First-principles data

According to r2SCAN meta-GGA, Al2CO (R-3m) (remark: without LO-TO splitting) has a highest phonon wavenumber at q = 0 (without LO–TO splitting) of 786 1/cm.

According to SevenNet-0 (machine-learned potential), Ta4AlW5 (P4/mmm) (-1% biaxial strain in the (001) plane) (remark: without LO-TO splitting) has a highest phonon wavenumber at q = 0 (without LO–TO splitting) of 315 1/cm.

According to PET-MAD-S 1.6 (machine-learned potential), In$_5$Al$_2$As$_5$Bi$_2$ (R3m) (remark: without LO-TO splitting) has a highest phonon wavenumber at q = 0 (without LO–TO splitting) of 363 1/cm.

At the r2SCAN+D3(BJ) level, In$_4$TeSe$_2$S (Cm) (remark: without LO-TO splitting) shows a highest phonon wavenumber at q = 0 (without LO–TO splitting) of 270 1/cm.

At the r2SCAN meta-GGA level, MgYNi2Bi2 (P-3m1) (remark: without LO-TO splitting) shows a highest phonon wavenumber at q = 0 (without LO–TO splitting) of 239 1/cm.

According to PET-OMat-S (machine-learned potential), V$_2$WIn (P4/mmm) (at the lattice parameters of Ti$_2$WIn) (remark: without LO-TO splitting) has a highest phonon wavenumber at q = 0 (without LO–TO splitting) of 237 1/cm.

At the DFT (PBEsol) level, SrNiCu$_2$ (R3m) (remark: without LO-TO splitting) shows a highest phonon wavenumber at q = 0 (without LO–TO splitting) of 262 1/cm.

At the DFT (PBEsol) level, Mg$_2$MnHgTe$_4$ (P3m1) (remark: not the ground state; without LO-TO splitting) shows a highest phonon wavenumber at q = 0 (without LO–TO splitting) of 267 1/cm.

According to DFT (PBEsol), Ti2TaGeSi5 (C2) (remark: without LO-TO splitting) has a highest phonon wavenumber at q = 0 (without LO–TO splitting) of 405 1/cm.

According to HSE06 hybrid DFT, LiY$_2$AuO$_2$Te$_2$ (P$\bar{4}$m2) (under uniaxial strain of +1.6% in the [100] direction) (remark: without LO-TO splitting) has a highest phonon wavenumber at q = 0 (without LO–TO splitting) of 471 1/cm.

At the DFT (PBEsol) level, BeCd$_3$TeS$_3$ (R3m) (at the lattice parameters of BeHg$_3$TeS$_3$) (remark: without LO-TO splitting) shows a highest phonon wavenumber at q = 0 (without LO–TO splitting) of 453 1/cm.

At the HSE06 hybrid DFT level, Ti2WAl5 (Pmm2) (remark: without LO-TO splitting) shows a highest phonon wavenumber at q = 0 (without LO–TO splitting) of 369 1/cm.

According to MACE-MPA-0 (machine-learned potential), SrAuSb (P$\bar{6}$m2) (under uniaxial strain of +1.6% in the [11$\bar{2}$0] direction) (remark: without LO-TO splitting) has a highest phonon wavenumber at q = 0 (without LO–TO splitting) of 140 1/cm.

According to rVV10, Sn3SSe5 (P3m1) (remark: without LO-TO splitting) has a highest phonon wavenumber at q = 0 (without LO–TO splitting) of 280 1/cm.

According to r2SCAN meta-GGA, MgAgF$_3$ (R$\bar{3}$) (remark: without LO-TO splitting) has a highest phonon wavenumber at q = 0 (without LO–TO splitting) of 455 1/cm.

According to r2SCAN meta-GGA, YPt$_2$Pd (P4/mmm) (remark: without LO-TO splitting) has a highest phonon wavenumber at q = 0 (without LO–TO splitting) of 192 1/cm.

According to r2SCAN meta-GGA, MgZnPbSnS$_4$ (P2/m) (remark: without LO-TO splitting) has a highest phonon wavenumber at q = 0 (without LO–TO splitting) of 268 1/cm.

At the DFT (PBEsol) level, AgMgRhH$_6$ (F$\bar{4}$3m) (remark: without LO-TO splitting) shows a highest phonon wavenumber at q = 0 (without LO–TO splitting) of 1956 1/cm.

According to SevenNet-l3i5 (machine-learned potential), YMoN$_3$ (Cmcm) (remark: without LO-TO splitting) has a highest phonon wavenumber at q = 0 (without LO–TO splitting) of 840 1/cm.

At the DFT (PBEsol) level, MoP$_2$ (C2/m) (remark: without LO-TO splitting) shows a highest phonon wavenumber at q = 0 (without LO–TO splitting) of 478 1/cm.

According to r2SCAN meta-GGA, LuMgNO (P4/mmm) ((110) in-plane biaxial strain of +3%) (remark: without LO-TO splitting) has a highest phonon wavenumber at q = 0 (without LO–TO splitting) of 487 1/cm.

According to optPBE-vdW, AgIn$_2$PSe$_2$ (I$\bar{4}$m2) ((001) in-plane biaxial strain of +1%) (remark: without LO-TO splitting) has a highest phonon wavenumber at q = 0 (without LO–TO splitting) of 288 1/cm.

When unstrained ZnMoO4 (P2/c) is measured, the highest zone-centre phonon is 878 cm⁻¹ (powder, FT-Raman). At the DFT (PBEsol) level, ZnMoO$_4$ (P2$_1$/c) ((001) in-plane biaxial strain of -1%) (remark: without LO-TO splitting) shows a highest phonon wavenumber at q = 0 (without LO–TO splitting) of 999 1/cm.

At the r2SCAN+rVV10 level, ZrSSe (C2/m) (remark: without LO-TO splitting) shows a highest phonon wavenumber at q = 0 (without LO–TO splitting) of 315 1/cm.